Computed values

Ti6O11(OH)2 [C2/m] by DFT-r2SCAN (remark: without LO-TO splitting) → top zone-centre optical mode 3569 cm^-1
Na4Ni(P2O7)F2 [Imma] by r²SCAN+U (remark: has imaginary modes; without LO-TO splitting) → top zone-centre optical mode 1189 cm^-1
huntite-type NdAl3(BO3)4 by DFT-r2SCAN (remark: without LO-TO splitting) → top zone-centre optical mode 1367 cm^-1; vs experiment: highest zone-centre phonon 1367 cm⁻¹ (powder, IR absorption in KBr)
Na2H4Te2O7 [P-1] by DFT-r2SCAN (remark: without LO-TO splitting) → top zone-centre optical mode 3389 cm^-1